Task: estimate the revPBE+D3 result for tetragonal BiOCl.
Answer: lattice parameter along the a axis 3.908 Å and lattice parameter c 7.263 Å
Measurements on it find a = 3.9, c = 7.38 Å (bismoclite, X-ray diffraction).

Q: What does SCAN give for Ba₂InSbSe₅ in Cmc2₁, No. 36?
A: The lattice parameter along the a axis is 4.317 Å, the b-axis length is 19.183 Å and the lattice parameter c is 13.241 Å.
In experiments on Ba2InSbSe5 (Cmc21), a = 4.305, b = 18.968, c = 13.034 Å (153 K, diffraction, on the paper's own axes).